Simulation summary

HSE12s gives Pt2Mo-type VNi2 [Immm, orthorhombic] (+3% uniaxial strain along [001]) (remark: without LO-TO splitting) a highest-frequency Γ mode without LO–TO splitting of 282 cm^-1.

GGA-PBEsol predicts that Sc2HfGa5 [I4mm] (remark: without LO-TO splitting) has a highest-frequency Γ mode without LO–TO splitting of 270 cm^-1.

HSE gives Mg1 N1 Sc1 Zr2 [P4/mmm, tetragonal] (remark: without LO-TO splitting) a highest-frequency Γ mode without LO–TO splitting of 527 cm^-1.

PET-OMat-S (machine-learned potential) gives Bi1 Cd1 K3 Mg1 O6 [C2, monoclinic] (remark: without LO-TO splitting) a highest-frequency Γ mode without LO–TO splitting of 498 cm^-1.

PBEsol+D3(BJ) predicts that MgZn2F6 [P-31m] (remark: without LO-TO splitting) has a highest-frequency Γ mode without LO–TO splitting of 483 cm^-1.

HSE gives Ti1 V1 Zn4 [P4/mmm, tetragonal] (remark: without LO-TO splitting) a highest-frequency Γ mode without LO–TO splitting of 265 cm^-1.

HSE predicts that rutile SnO2 [P42/mnm] (+1% biaxial strain in the (100) plane) (remark: without LO-TO splitting) has a highest-frequency Γ mode without LO–TO splitting of 768 cm^-1. When unstrained SnO2 (rutile, P42/mnm) is measured, the highest zone-centre phonon is 777 cm⁻¹ (single crystal, B2g mode).

r²SCAN predicts that Ba10CaLa [I4/mmm] (remark: without LO-TO splitting) has a highest-frequency Γ mode without LO–TO splitting of 106 cm^-1.

MACE-MPA-0 (machine-learned potential) predicts that Cl4 Cs2 O2 Ru1 [I4/mmm, tetragonal] (remark: without LO-TO splitting) has a highest-frequency Γ mode without LO–TO splitting of 909 cm^-1.

SevenNet-0 (machine-learned potential) predicts that Ba5 O1 Sb2 Te1 [P4/mmm, tetragonal] (remark: without LO-TO splitting) has a highest-frequency Γ mode without LO–TO splitting of 233 cm^-1.

HSE gives MoSi2-type Ti2Pd (-0.75% biaxial strain in the (110) plane) (remark: without LO-TO splitting) a highest-frequency Γ mode without LO–TO splitting of 330 cm^-1.

r²SCAN predicts that Al1 Ga4 In1 Sb6 [P3m1, trigonal] (-4.5% uniaxial strain along [11-20], other dimensions held) (remark: without LO-TO splitting) has a highest-frequency Γ mode without LO–TO splitting of 337 cm^-1.

LDA gives CrMn2Ni [Fm-3m] (remark: doubtful; without LO-TO splitting) a highest-frequency Γ mode without LO–TO splitting of 245 cm^-1.

PET-OMat-S (machine-learned potential) gives Ag1 Hf1 Sc4 [P4/mmm, tetragonal] (remark: without LO-TO splitting) a highest-frequency Γ mode without LO–TO splitting of 186 cm^-1.

PET-OMat-S (machine-learned potential) gives Ag1 Ga2 Hf3 [P4/mmm, tetragonal] (remark: without LO-TO splitting) a highest-frequency Γ mode without LO–TO splitting of 194 cm^-1.

PET-MAD-S 1.6 (machine-learned potential) gives Hg5 Mg1 Se4 Te2 [P3m1, trigonal] (remark: without LO-TO splitting) a highest-frequency Γ mode without LO–TO splitting of 258 cm^-1.

MACE-MPA-0 (machine-learned potential) gives Ti4AuAsO2 [P-6m2] (remark: doubtful: it relaxed to a cell whose proportions differ from the given one's by over 8%; without LO-TO splitting) a highest-frequency Γ mode without LO–TO splitting of 308 cm^-1.

GGA-PBEsol predicts that Be3 Mg1 S2 Te2 [Amm2, orthorhombic] (remark: without LO-TO splitting) has a highest-frequency Γ mode without LO–TO splitting of 540 cm^-1.

GGA-PBEsol predicts that 2H delafossite AgAlO2 (+2% uniaxial strain along [0001]) (remark: without LO-TO splitting) has a highest-frequency Γ mode without LO–TO splitting of 766 cm^-1. In the lab, unstrained AgAlO2 (3-layer polytype, R-3m) shows a highest zone-centre phonon of 711 cm⁻¹ (powder, Raman).

LDA predicts that zinc-blende BeO (remark: without LO-TO splitting) has a highest-frequency Γ mode without LO–TO splitting of 748 cm^-1. When BeO (bromellite, P63mc) is measured, the highest zone-centre phonon is 1097 cm⁻¹ (Raman).

r²SCAN predicts that D022 VAl3 [I4/mmm, tetragonal] (+4.5% shear strain between [100] and [001]) (remark: without LO-TO splitting) has a highest-frequency Γ mode without LO–TO splitting of 403 cm^-1.

LDA gives Au1 Ni2 Pb1 [Fm-3m, cubic] (remark: without LO-TO splitting) a highest-frequency Γ mode without LO–TO splitting of 184 cm^-1.

MACE-MPA-0 (machine-learned potential) gives Ba2 Cu1 O3 [Immm, orthorhombic] (+1.5% biaxial strain in the (001) plane, other dimensions held) (remark: without LO-TO splitting) a highest-frequency Γ mode without LO–TO splitting of 437 cm^-1.

PET-OMat-S (machine-learned potential) gives Hf2 Pt1 W3 [R-3m, rhombohedral] (remark: without LO-TO splitting) a highest-frequency Γ mode without LO–TO splitting of 249 cm^-1.

HSE predicts that Ca2 Mg1 N2 [C2/m, monoclinic] (+0.5% biaxial strain in the (001) plane) (remark: without LO-TO splitting) has a highest-frequency Γ mode without LO–TO splitting of 576 cm^-1.

rVV10 gives InBr2I [C2/m] (remark: without LO-TO splitting) a highest-frequency Γ mode without LO–TO splitting of 152 cm^-1.

SevenNet-l3i5 (machine-learned potential) gives Ba1 P2 Rh2 [I4/mmm, tetragonal] (remark: without LO-TO splitting) a highest-frequency Γ mode without LO–TO splitting of 348 cm^-1.

HSE predicts that C3 Ge1 Si2 Sn1 Ta1 [Cm, monoclinic] (remark: without LO-TO splitting) has a highest-frequency Γ mode without LO–TO splitting of 788 cm^-1.

GGA-PBEsol gives Be1 Cd1 P4 Si1 Sn1 [I-4, tetragonal] (remark: without LO-TO splitting) a highest-frequency Γ mode without LO–TO splitting of 513 cm^-1.

r²SCAN predicts that I1 Mg1 Sb1 Se2 [C2/m, monoclinic] (+0.8% uniaxial strain along [100]) (remark: without LO-TO splitting) has a highest-frequency Γ mode without LO–TO splitting of 261 cm^-1.

LDA gives S2 Sb1 [C2/m, monoclinic] (remark: without LO-TO splitting) a highest-frequency Γ mode without LO–TO splitting of 444 cm^-1.

SevenNet-0 (machine-learned potential) gives Cd4Pb2Se5Te [P3m1] (at 0.5 GPa) (remark: without LO-TO splitting) a highest-frequency Γ mode without LO–TO splitting of 176 cm^-1.